Task: estimate the r2SCAN meta-GGA result for Ti3GaN (space group Cmcm).
Answer: formation energy -1.18 eV/atom

Task: estimate the r2SCAN meta-GGA result for a neutral selenium vacancy defect in CuAsSe (space group Pbcn).
Answer: change of the net moment by a vacancy 0.00 μB

Task: estimate the r2SCAN+rVV10 result for BiInS2 (space group P21/m).
Answer: bulk modulus 48 GPa

Task: estimate the r2SCAN meta-GGA result for Ni8Pt8B (space group I4/mmm).
Answer: density 15.45 g/cm³, energy above competing phases 47 meV/atom, cohesive energy 5.34 eV/atom and states at Fermi level 0.93 per eV per atom

Task: estimate the r2SCAN meta-GGA result for CuMgBeAlS4 (space group P21).
Answer: formation energy -1.17 eV/atom

Q: What does r2SCAN meta-GGA give for SrIr4Al2Si2 (space group P4/nmm)?
A: The density is 11.29 g/cm³, the energy above competing phases is 9 meV/atom, the cohesive energy is 6.19 eV/atom and the states at Fermi level is 0.20 per eV per atom.

Q: What does r2SCAN meta-GGA give for LiV6O7 (space group R-3m)?
A: The elongation of the equilibrium shape is 1, the flatness of the equilibrium shape is 1.42, the share of the equilibrium shape on its main form of face is 67 %, the mean surface energy of the equilibrium shape is 1.24 J/m², the formation energy of a 5 nm particle is -2.186 eV per atom and the sphericity of the equilibrium shape is 0.84.

Task: estimate the r2SCAN+rVV10 result for ScTe2 (space group P-3m1).
Answer: volume 30.2 Å³/atom

Task: estimate the r2SCAN meta-GGA result for Mg2ScTaO6 (space group R3).
Answer: formation energy -3.29 eV/atom

Task: estimate the r2SCAN meta-GGA result for ZnTaNbO6 (space group Cm).
Answer: volume 11.5 Å³/atom

Q: What does G0W0 with the Bethe-Salpeter equation (from r2SCAN) give for H8Si9C4O15F6 (space group P1)?
A: The calculated optical gap by G0W0 and the Bethe-Salpeter equation is 7.20 eV, the energy of the lowest direct exciton by G0W0 and the Bethe-Salpeter equation is 7.20 eV and the calculated binding energy of the exciton that the optical gap counts is 0.73 eV.

Task: estimate the r2SCAN+rVV10 result for a Ca6Bi2S3(10-1) slab (space group C2/m).
Answer: ionization energy 3.52 eV

Task: estimate the HSE06 hybrid DFT result for Cs2Cu2TiGeO6 (space group P2/c).
Answer: calculated band gap 2.57 eV

Task: estimate the r2SCAN+D4 result for BiAl2O3F3 (space group P63cm).
Answer: bulk modulus 76 GPa

Q: What does r2SCAN+rVV10 give for GaAlAs2O8 (space group P-31m)?
A: The bulk modulus is 225 GPa.

Q: What does HSE06 hybrid DFT give for κ-Al2O3?
A: The volume is 8.9 Å³/atom.
Experimentally, it has a volume of 8.97 Å³/atom (diffraction).